Computed values

| Formula | Space group | System | Theory | Computed band gap E<sub>g</sub> [eV] | measured |
|---|---|---|---|---|---|
| ordered Sc<sub>0.5</sub>In<sub>0.5</sub>N | R-3m, rhombohedral | - | GLLB-SC | 3.23 | - |
| Li<sub>2</sub>PdIn | F-43m, cubic | - | WC | 0.00 | - |
| LiMg2Ag | Fm-3m | +1.5% uniaxial strain along [111] | DFT (PBEsol) | 0.00 | - |
| β-InSe | P63/mmc | - | B3LYP | 1.44 | band gap 1.34 eV (single crystal, 17 K, optical absorption edge) |
| AuCuSn8 | C222 | - | vdW-DF-cx | 0.00 | - |
| Sn<sub>2</sub>Ge<sub>3</sub>S<sub>2</sub>Te<sub>3</sub> | Cm, monoclinic | -1.6% uniaxial deformation along [010] | r2SCAN meta-GGA | 0.49 | - |
| GeSi<sub>2</sub>O<sub>6</sub> | C2, monoclinic | ε<sub>biax</sub> = +1.6% in the (100) plane | HSE06@PBE | 6.65 | - |
| PbZrNSb | P3m1 | on the lattice of PbZrNAs | DFT (PBE) | 0.00 | - |
| Pt3Pd4NiSi8 | Pm | - | DFT-LDA | 0.00 | - |
| ordered Ag<sub>2</sub>S<sub>0.5</sub>Se<sub>0.5</sub> | Amm2, orthorhombic | - | PW91 | 0.70 | - |
| In2Al2PBi3 | Pmm2 | +2.4% biaxial strain in the (010) plane | PBE0 | 0.00 | - |
| B2 PdAl | Pm-3m, cubic | - | rSCAN | 0.00 | - |
| MoAg | P4/mmm, tetragonal | (001) plane strained biaxially by +2.4%, remaining dimensions unchanged | DFT (PBEsol) | 0.00 | - |
| KCo<sub>2</sub>Hg<sub>9</sub> | P6/mmm, hexagonal | - | DFT-LDA | 0.00 | - |
| Ba<sub>2</sub>SnGeF<sub>8</sub> | P4mm, tetragonal | - | HSE06@PBE | 4.47 | - |
| SnSiO4 | P-6m2 | on the lattice of GeSiO4 | DFT (PBE) | 4.08 | - |
| MgSiO<sub>3</sub> (magnesium metasilicate) | Pmn2<sub>1</sub>, orthorhombic | P = 2 GPa | HSE06 hybrid DFT | 5.28 | MgSiO3 (enstatite, Pbca) at ambient pressure: band gap 8.8 eV (300 K, normal-incidence specular reflectance) |
| tetragonal BaTiO3 | P4mm | - | HSEsol | 3.23 | band gap 3.3 eV (n-type) |
| wurtzite BeSe | P63mc | +1.5% biaxial strain in the (0001) plane | DFT (PBE) | 3.34 | unstrained BeSe (F-43m): band gap 4.0 eV |
| ordered Sc<sub>0.5</sub>Al<sub>0.5</sub>N | P3m1, trigonal | - | DFT (PBE) | 3.13 | - |
| SnBiInTe4 | - | sheet | HSE06@PBE | 0.60 | - |
| ordered Hf<sub>0.75</sub>Ti<sub>0.25</sub>O<sub>2</sub> | Cmmm, orthorhombic | - | DFT (PBE) | 2.75 | - |
| AlN (aluminum nitride) | P6<sub>3</sub>/mmc, hexagonal | - | PBE+rVV10L | 1.80 | AlN (adamantine, P63mc): band gap 6.2 eV (300 K) |
| GePb<sub>3</sub>C<sub>3</sub>Sn | Pmm2, orthorhombic | uniaxial ε_[100] = -2.25%, ε<sub>⊥</sub> = 0 | LAK | 0.00 | - |